Within DFT (PBEsol), MnRu₃ (R3̄m) (remark: not the ground state) is found to have a net magnetization of 0.97 Bohr magnetons per atom. Within PW91, SnCd₂Se₃ (I4/mmm) (+2.4% (100) biaxial strain) is found to have a density of states within about 0.2 eV of the Fermi energy of 0.171 states/eV per atom. Au2CoAl (P3m1) (at 2.5 GPa) was studied in BLYP, where its net magnetization equals 0.25 Bohr magnetons per atom. Pb₂TiNbO₆ (P4/mmm) was studied in DFT (PBEsol), where its polycrystalline P-wave velocity equals 5.875 km/s, its polycrystalline transverse sound velocity equals 3.030 km/s and its θ_D from elastic constants equals 433.6 K. Within DFT (PBE), alpha-Ga₂O₃ (at p = 3 GPa) is found to have a relative change in volume ΔV/V_0 of -1.450 %. Ti3GeO8 (Cm) was studied in optB88-vdW (remark: doubtful: it includes the strain energy of another functional's geometry), where its ΔH_f equals -2.93 eV atom⁻¹. ordered MgSe₀.₄Te₀.₆ (R3̄m) was studied in DFT-LDA, where its mass density equals 4.803 g/cm3, its mean nearest-neighbour distance equals 2.815 Å, its lattice parameter a equals 4.016 Å, its cell parameter along the c axis equals 49.16 Å and its average distance from the Mg site to its 6 nearest neighbors equals 2.841 Å. Within DFT (PBEsol), SnC (P63mc) (-1.6% uniaxial strain along [1-100]) is found to have a V/N of 15.7 Å3/atom. Within SevenNet-0+D3(BJ) (machine-learned potential), LiBaF3 (Pm-3m) is found to have a polycrystalline P-wave velocity of 4.806 km/s, a polycrystalline transverse sound velocity of 2.735 km/s and a θ_D from elastic constants of 385.1 K. As measured, it has a longitudinal speed of sound of 5.082 km/s (single crystal, 293 K, Hill average of single-crystal constants, ultrasonic pulse), a transverse speed of sound of 2.956 km/s (single crystal, 293 K, Hill average of single-crystal constants, ultrasonic pulse) and a Debye temperature of 417.9 K (single crystal, 293 K, from elastic constants, from Hill average velocities, ultrasonic pulse). Within DFT (PBEsol), W2CoAl5 (P4/mmm) (+1% uniaxial strain along [100]) is found to have a cell parameter along the c axis of 8.167 Å, a mass density of 8.145 g/cm3, a mean nearest-neighbour distance of 2.647 Å, a min. W–1NN distance of 2.647 Å, a longest W bond length in the first coordination shell of 2.851 Å and an average Poisson strain of -0.352 %. Ti (Fm-3m) was studied in WC+SOC, where its density of states within about 0.2 eV of the Fermi energy equals 1.725 states/eV per atom and its mean Fermi velocity ⟨v_F⟩ equals 3.397 10⁵ m/s. zinc-blende BeSe (F-43m) was studied in revPBE+D3(BJ) (remark: without LO-TO splitting), where its highest-frequency Γ mode without LO–TO splitting equals 537 cm^-1. When BeSe (F-43m) is measured, the highest zone-centre phonon is 501 cm⁻¹ (film, Raman scattering). MgGaAlSe₄ (I4̄) (at p = 1 GPa) was studied in DFT (PBEsol), where its V/N equals 24.3 Å3/atom. Ni₂MnFe (P4/mmm) was studied in PW91, where its net magnetization equals 1.87 Bohr magnetons per atom. AlN was studied in mBJ, where its calculated energy band gap equals 5.51 eV. In the lab, AlN (P63mc) shows a band gap of 6.2 eV (2H, direct). LiSe (P6₃/mmc) was studied in GW (G₀W₀@PBE) (remark: doubtful: the k-mesh, or the interpolation on it, may be too coarse), where its calculated energy band gap equals 0.99 eV. Within rev-vdW-DF2, BiSb₃SeTe₅ (Cm) (-2% (001) biaxial strain) (remark: doubtful: it relaxed to a cell whose proportions differ from the given one's by over 8%) is found to have a V/N of 31.7 Å3/atom. Within PET-MAD-S 1.6 (machine-learned potential), TiSiC₂ (P3m1) is found to have a V/N of 11.6 Å3/atom. Within SevenNet-l3i5 (machine-learned potential), PbCdSSe (R3m) is found to have a C44 of 20.25 GPa, a Poisson's ratio (Hill) of 0.324, a polycrystalline P-wave velocity of 3.191 km/s, a polycrystalline transverse sound velocity of 1.628 km/s and a θ_D from elastic constants of 184.9 K. L10 NiCu (P4/mmm) was studied in RPBE, where its mean Fermi velocity ⟨v_F⟩ equals 2.711 10⁵ m/s. Within DFT (PBE), IrPtSi₄ (P4/mmm) ([100]–[001] shear strain: +1.5%) is found to have a density of states within about 0.2 eV of the Fermi energy of 0.203 states/eV per atom, an energy difference ΔE with respect to the unstrained lattice of 0.453 meV/atom and a τ of 0.763 GPa. Within EAM (force field), Fe2PtNi5 (Cmmm) is found to have a minimum optical phonon frequency ω_min at the Γ point (imaginary modes negative) of 103.6 cm^-1. Within optB88-vdW, ZrTiVN₃ (P3m1) is found to have a density of states within about 0.4 eV of the Fermi energy of 0.569 states/eV per atom. Within AM05, Cs₅RbI₆ (P2/m) is found to have a m_e* of 0.30 m₀. Zr₃Sc (Pm3̄m) was studied in revPBE (remark: doubtful), where its Fermi-level density of states equals 1.690 states/eV per atom. Within DFT (PBEsol), ordered Hf₀.₇₅Ti₀.₂₅S₂ (I4̄2m) (at p = 3 GPa) is found to have a relative change in volume ΔV/V_0 of -2.764 %. Within DFT (PBEsol), Sc2In (P63/mmc) (-2.4% biaxial strain in the (10-10) plane) is found to have a density of states within about 0.2 eV of the Fermi energy of 1.341 states/eV per atom, an energy difference ΔE with respect to the unstrained lattice of 11.21 meV/atom and an average in-plane normal stress (+ tensile, − compressive) of -3.477 GPa. A 2D form of SnSe (ε_biax = +2.4% in plane) was studied in SevenNet-0 (machine-learned potential), where its minimum optical phonon frequency ω_min at the Γ point (imaginary modes negative) equals 41.93 cm^-1. omega-phase Hf was studied in PET-MAD-S 1.6 (machine-learned potential), where its C44 equals 58.04 GPa, its Poisson's ratio (Hill) equals 0.211, its polycrystalline P-wave velocity equals 3.653 km/s, its polycrystalline transverse sound velocity equals 2.211 km/s and its θ_D from elastic constants equals 259.6 K. Experimentally, Hf (P63/mmc) has a Poisson's ratio of 0.28 (Voigt-Reuss-Hill average from elastic constants), a longitudinal speed of sound of 3840 m/s, or 3.84 km/s (polycrystal) and a Debye temperature of 252 K (compiled low-temperature limit). Experimentally, Hf (hcp, P63/mmc) has a transverse speed of sound of 2000 m/s. NaInGeS4 (P63) (at 8 GPa) was studied in DFT-LDA (remark: doubtful), where its direction-averaged hole mass m_h (harmonic mean) equals 1.104 m₀. Gd₂FeC₄ (Ibam) was studied in PBE+U, where its highest spin magnetic moment among all atomic sites equals 6.870 μ_B. NiPt (R-3m) (+1% biaxial strain in the (0001) plane) was studied in MEAM (force field), where its energy difference ΔE with respect to the unstrained lattice equals 3.031 meV/atom and its average in-plane normal stress (+ tensile, − compressive) equals 3.578 GPa.